First-principles data

Au₆Cs₂SSe₃ (space group Cm), at the lattice parameters of Fr₂Au₆Se₃S | r2SCAN meta-GGA (remark: without LO-TO splitting) | top optical phonon: 322 cm-1
CrGa₂Te₄ (space group P3̄m1) | r²SCAN+rVV10 (remark: without LO-TO splitting) | top optical phonon: 229 cm-1
Mn₆NbTa₂V₃ (space group Cmmm), (010)-plane biaxial strain: +3%, cell clamped out of plane | PET-OMat-S (machine-learned potential) (remark: without LO-TO splitting) | top optical phonon: 300 cm-1
Sn3SiGe4 (space group Cm), +3% uniaxial strain along [001], other dimensions held | PET-OMat-S (machine-learned potential) (remark: without LO-TO splitting) | top optical phonon: 314 cm-1
InGaTe2 (space group P3m1), -2.4% biaxial strain in the (0001) plane | rVV10 (remark: without LO-TO splitting) | top optical phonon: 236 cm-1
BiCdInMg (space group Pmmm), -0.8% axial strain in the [001] direction | MACE-MPA-0 (machine-learned potential) (remark: doubtful: it relaxed to a cell whose proportions differ from the given one's by over 8%; without LO-TO splitting) | top optical phonon: 152 cm-1
KS₂Y (space group R3̄m), ε_biax = -1% in the (112̄0) plane | HSE06 hybrid DFT (remark: without LO-TO splitting) | top optical phonon: 277 cm-1
tetragonal rutile stannic oxide | AM05 (remark: without LO-TO splitting) | top optical phonon: 729 cm-1; vs observed: highest zone-centre phonon 773 cm⁻¹ (rutile (cassiterite), Raman)
Sn3PbSi2 (space group Imm2), +1.2% biaxial strain in the (100) plane | DFT (PBEsol) (remark: without LO-TO splitting) | top optical phonon: 313 cm-1
Cr₄NbTi (space group F4̄3m) | SevenNet-0 (machine-learned potential) (remark: without LO-TO splitting) | top optical phonon: 343 cm-1
Ag₃Al₂InY₆ (space group Immm), at the lattice parameters of Mg₃Y₆Al₂In | r2SCAN meta-GGA (remark: without LO-TO splitting) | top optical phonon: 226 cm-1
B₄Nb₃ (space group Immm) | MACE-MPA-0 (machine-learned potential) (remark: without LO-TO splitting) | top optical phonon: 734 cm-1
Cd₅SSe₃Te (space group R3m), pressurized to 8 GPa | DFT (PBEsol) (remark: without LO-TO splitting) | top optical phonon: 316 cm-1
CaSn2As (space group P4/mmm), on the lattice of CaSn2Sb | SOGGA (remark: without LO-TO splitting) | top optical phonon: 176 cm-1
Pb₅Si₃ (space group Cm), at the lattice parameters of Sn₅Si₃ | r2SCAN meta-GGA (remark: without LO-TO splitting) | top optical phonon: 346 cm-1
MgGeN₂ (magnesium germanium nitride) (space group R3̄m), +1% axial strain in the [112̄0] direction | DFT (PBEsol) (remark: without LO-TO splitting) | top optical phonon: 667 cm-1